NaLi2Bi in No. 225
functional: HSEsol
computed VBM–CBM gap: 0.85 eV

Cs2K4S3 in No. 182
functional: DFT-HSE06
computed VBM–CBM gap: 3.22 eV

Sr2Pd in No. 62
functional: DFT-r2SCAN
computed VBM–CBM gap: 0.00 eV

LiCuMnO4 in No. 74
functional: r²SCAN+U
computed VBM–CBM gap: 0.47 eV

LaZnNTe in No. 33
functional: DFT-HSE06
computed VBM–CBM gap: 2.04 eV

Li2HfV2O5 in No. 2
functional: DFT-r2SCAN
computed VBM–CBM gap: 1.48 eV

cubic double perovskite Sr2MnTeO6
functional: DFT-HSE06
computed VBM–CBM gap: 2.37 eV

LiCaP in No. 62
functional: r²SCANh
computed VBM–CBM gap: 2.16 eV

BaNiP2 in Pmma
functional: DFT-HSE06
computed VBM–CBM gap: 0.97 eV

InSbS3 in No. 62
functional: DFT-HSE06
computed VBM–CBM gap: 2.13 eV

zinc-blende InAs in F-43m
functional: DFT-HSE06
computed VBM–CBM gap: 0.43 eV
measured: band gap 0.36 eV (zinc blende)

Pt2ZnP in No. 4, spin-unpolarized
functional: DFT-r2SCAN
computed VBM–CBM gap: 0.00 eV

AlOI in No. 29
functional: DFT-HSE06
computed VBM–CBM gap: 2.80 eV

LaVO4 in No. 181
functional: DFT-r2SCAN
computed VBM–CBM gap: 3.80 eV
measured: LaVO4 (P21/c): optical gap 3.4 eV (roughly, from a Tauc plot that assumes an indirect gap, at room temperature, by diffuse reflectance, on a polycrystal)

ordered Mg0.8Hg0.2S in No. 164
functional: r²SCAN+rVV10
computed VBM–CBM gap: 1.33 eV

NaLi2AlF6 in No. 2
functional: DFT-HSE06
computed VBM–CBM gap: 10.37 eV

YGaO3 in No. 194
functional: DFT-HSE06
computed VBM–CBM gap: 4.38 eV

RbGaH2 in No. 63
functional: an optimally tuned hybrid with spin-orbit coupling
computed VBM–CBM gap: 2.14 eV

LaBN2 in R-3c
functional: an optimally tuned hybrid with spin-orbit coupling
computed VBM–CBM gap: 3.20 eV

Li7Lu7Cd2O16 in No. 8
functional: DFT-HSE06
computed VBM–CBM gap: 4.59 eV

NaGaH8 in No. 82
functional: DFT-HSE06
computed VBM–CBM gap: 6.78 eV

Ga3IrSe3 in No. 160
functional: DFT-HSE06
computed VBM–CBM gap: 1.35 eV

YRh2B2C in No. 139
functional: DFT-r2SCAN
computed VBM–CBM gap: 0.00 eV

Sc2Ti3Co9Al5 in No. 160
functional: DFT-PBE
computed VBM–CBM gap: 0.00 eV